Calculated properties

formula & symmetry & case & method & remark & result & experiment \\
\hline
ZnSrSeTe & R3m & - & DFT-PBEsol & - & formation energy -0.97 eV per atom & - \\
SnGe7 & R3 & +3.6% biaxial strain in the (0001) plane & PET-MAD-S 1.6 (machine-learned potential) & - & energy relative to the unstrained cell 15.79 meV/atom; mean in-plane stress, positive in tension 3.235 GPa & - \\
LaB12Pb & P4/mmm & (001) biaxial strain, ε_∥ = +2%, ε_⊥ = 0 & DFT-PBEsol & - & calculated band gap 0.00 eV & - \\
ScHfN2 & P4/nmm & - & DFT-PBE & without LO-TO splitting & highest zone-center phonon frequency 536 cm⁻¹ & - \\
MgGeO3 (magnesium metagermanate) & P4mm & - & DFT-HSE06 & - & calculated band gap 3.12 eV & MgGeO3 (Pbca): optical gap = 5.68 eV (polycrystal, 295 K, diffuse reflectance) \\
MoNbS3Se & P3m1 & - & DFT-r2SCAN & doubtful: it includes the strain energy of another functional's geometry & formation energy -1.03 eV per atom & - \\
LuYAl2O6 & Pm & - & DFT-PBE & - & formation energy -3.26 eV per atom & - \\
rocksalt sodium bromide & Fm-3m & - & GW (G₀W₀@PBE) & - & calculated smallest direct gap 6.550 eV & band gap = 7.5 eV (NaCl structure, approximate value) \\
Ta2O5 (tantalum(V) oxide) & Cmmm & +2.25% equibiaxial strain in (001) & revPBE & - & volume 14.9 Å³ per atom & unstrained Ta2O5 (Pmmm): volume = 12.73 Å³/atom (diffraction) \\
ordered In0.5Ga0.25Al0.25As & Pmm2 & with the lattice vectors of In2GaAlSb4 & DFT-PBEsol & without LO-TO splitting & highest zone-center phonon frequency 256 cm⁻¹ & - \\
ordered GeTe0.5SSe0.5 & - & 2D sheet & DFT-PBE & doubtful & work function 5.30 eV & - \\
PdFeMn6 & Pm-3 & - & DFT-r2SCAN & not the ground state; doubtful: the average over energy may be far from the value at the Fermi level itself, and can even change the other way & density of states within about 0.2 eV of the Fermi level 0.909 states/eV per atom & - \\
Sn2Zn3Pt3 & Pmm2 & -1% [100] uniaxial strain & DFT-PBEsol & - & volume 16.3 Å³ per atom & - \\
MnO2 & P42nm & +3% biaxial strain in the (001) plane & DFT-r2SCAN & - & net magnetic moment 0.00 μB per atom & - \\
TaCu3Se3S & R3m & - & DFT-PBEsol & - & volume 21.5 Å³ per atom & - \\
VPt3 & Pm-3m & - & SCAN & - & formation energy -0.64 eV per atom & VPt3 (I4/mmm): formation enthalpy = -110 kJ/mol (direct synthesis calorimetry at 1473 K) \\